First-principles data

Crystal, Symmetry, Case, experiment, Functional, Remark, Result
orthorhombic BaSr2RhO5, Immm, "rhodium-site indium, 1 out of 4", -, PBEsol, -, D(E) averaged from about 0.4 eV below to about 0.4 eV above E_F 0.365 states/eV per atom; spin polarization P close to the Fermi level -36.97 %; total spin moment per cell 3.625 Bohr magnetons; maximum atom-resolved spin moment 0.813 Bohr magnetons
ZrVO4, P2/c, "neutral Zr vacancy, 24-atom cell", -, PBEsol, -, D(E) averaged from about 0.4 eV below to about 0.4 eV above E_F 0.000 states/eV per atom; total spin moment per cell 0.000 Bohr magnetons; maximum atom-resolved spin moment 0.000 Bohr magnetons
tetragonal Cs2HgF4, I4/mmm, -, -, HSE06, -, calculated electronic band gap 3.80 eV
monoclinic Ba4Ga2O, P21/m, "neutral native gallium interstitial, 28 atoms/cell", -, HISS, -, D(E) averaged from about 0.4 eV below to about 0.4 eV above E_F 0.526 states/eV per atom
MgYPd5P2, P4/mmm, "Co substituting for Pd (14-fold site), 1 in 20", -, HSE06, doubtful: it includes the strain energy of another functional's geometry, substitution energy 1.09 eV
rhombohedral Ba2MgAu (11-20), R3m, 19.0 Å thin film, -, HISS, -, work function φ 2.67 eV
monoclinic La2Pd3PtAgGa3, Cm, -, -, PBEsol, "doubtful: the k-mesh, or the interpolation on it, may be too coarse", length of lattice vector a 8.179 Å; unit cell dimension b 8.262 Å; c-axis lattice parameter 12.11 Å
tetragonal Ba2MgS2I2 (100), I4/mmm, 5.0 Å thin film, -, PBEsol, -, calculated electronic band gap 3.02 eV
tetragonal Cs2MnFeC6N6, I4/mmm, -, -, r2SCAN, -, maximum atom-resolved spin moment 1.001 Bohr magnetons
trigonal Cs2TcF6, P-3m1, "cesium-site potassium, 16.7% K doping", -, r2SCAN, -, length of lattice vector a 6.173 Å; c-axis lattice parameter 4.986 Å; average distance from the impurity site to the 12 nearest atoms 3.066 Å; volume change per atom -2.183 %
2H-WS2, P63/mmc, "sheet, 1 layer", -, r²SCAN+rVV10, doubtful, direction-averaged hole mass m_h (harmonic mean) 0.394 m0
trigonal ordered ZnSe0.25Te0.75, P3m1, -, -, PET-MAD-S 1.6 (machine-learned potential), -, G_Hill 25.33 GPa; Hill Young's modulus E_H 64.94 GPa; elastic tensor component C11 85.00 GPa; elastic tensor component C12 34.72 GPa; elastic tensor component C13 26.61 GPa; elastic tensor component C33 100.8 GPa
orthorhombic ordered SnS0.5Se1.5, Pmn21, "neutral sulfur vacancy, 24 atoms/cell", -, HSE06+D3(BJ), -, calculated widest gap in the density of states around E_F 0.642 eV; calculated HOMO-LUMO gap 0.642 eV
Cu2SiS3, Cmc21, "Co substituting for Si, 16.7% Co", undoped Cu2SiS3 (Cc): band gap 2.56 eV (powder), mBEEF, "doubtful: the moment doesn't fit the electron count, so bands are partly filled on this k-mesh", calculated widest gap in the density of states around E_F 0.639 eV; calculated HOMO-LUMO gap 0.000 eV
tetragonal Y8Si5As, I-4, "neutral yttrium vacancy (site 1 of 2), 28 atoms per supercell, pure elements as reference", -, HSE06, doubtful: it includes the strain energy of another functional's geometry, formation enthalpy 2.91 eV
CsRbSrSn2S4, Cm, -, -, HSE06, -, atomic volume 32.0 A^3/atom
trigonal Mg6Ag2Ga, P-3m1, "neutral magnesium vacancy (next to 4 Ag and 10 Mg), 36 atoms/cell", -, OFR2, -, D(E) averaged from about 0.4 eV below to about 0.4 eV above E_F 0.322 states/eV per atom
tetragonal Cu2CrSe4, I-42m, "2D form, 2 monolayers", -, r²SCAN+rVV10, -, VBM depth below vacuum 5.14 eV
cubic ZrPtIn (110), F-43m, 6.7 Å thin film, -, r²SCAN+SOC, -, calculated electronic band gap 0.00 eV
hexagonal TiNiGa (10-10), P-62m, 17.4 Å thin film, -, r2SCAN, -, average nearest-neighbor distance ⟨d_NN⟩ 2.467 Å; extent of the slab's atomic coordinates along the surface normal 15.93 Å; minimum nearest-neighbour distance 2.403 Å
Cd2HgSeTe2, Cm, -, -, PET-OMAD-S (machine-learned potential), -, G_Hill 12.95 GPa; Hill Young's modulus E_H 35.31 GPa; ν_VRH 0.364; polycrystalline longitudinal sound velocity 3.045 km s⁻¹; polycrystalline shear wave velocity 1.409 km s⁻¹; Θ_D (elastic) 148.5 K
VIr2Zn, P4/mmm, "(110) surface, 3.9 Å film", -, HSEsol, -, work function φ 5.04 eV
tetragonal Hf2Pt3 (001), I4/mmm, 14.6 Å thin film, -, HSE06, -, work function φ 5.13 eV
monoclinic V2CoNi3, C2, -, -, PBEsol, -, atomic volume 10.9 A^3/atom
In5Al2P7, P1, "Mg substituting for In (site 3 of 5), 1 in 10", -, r2SCAN, -, length of lattice vector a 4.042 Å; unit cell dimension b 7.074 Å; c-axis lattice parameter 12.33 Å; average distance from the impurity site to the 4 nearest atoms 2.522 Å; volume change per atom -0.428 %
LaNi2Zn5, -, "(010)-cut slab, around 7 Å in thickness, indices relative to the ordered structure's axes", -, HSE06, -, D(E) averaged from about 0.2 eV below to about 0.2 eV above E_F 0.451 states/eV per atom
tetragonal BaNbRhAs2, I-4m2, -, -, MACE-MPA-0 (machine-learned potential), -, wavenumber of the lowest-lying optical phonon at the Brillouin zone centre (negative if imaginary) 49.29 cm-1
orthorhombic ordered Sn0.5GeSi1.5N4, Imm2, "neutral nitrogen vacancy (next to 1 Ge and 3 Si), 28 atoms/cell", -, HSE06, -, calculated widest gap in the density of states around E_F 0.969 eV; calculated HOMO-LUMO gap 0.000 eV
RbLiCl2, P4/nmm, "(100) surface, 11.8 Å film", -, v2-sregTM, -, calculated direct band gap 5.134 eV
monoclinic Pt5Sn (100), C2/m, 12.5 Å thin film, -, HISS, -, D(E) averaged from about 0.2 eV below to about 0.2 eV above E_F 0.551 states/eV per atom
hexagonal MoIr3, P63/mmc, "iridium-site zirconium, 8.33% Zr doping", -, r2SCAN, -, length of lattice vector a 5.538 Å; c-axis lattice parameter 4.444 Å; average distance from the impurity site to the 12 nearest atoms 2.785 Å; volume change per atom 2.664 %
D019 Ti3In, P63/mmc, "Na substituting for Ti, 1 in 18", -, r2SCAN, -, D(E) averaged from about 0.4 eV below to about 0.4 eV above E_F 1.158 states/eV per atom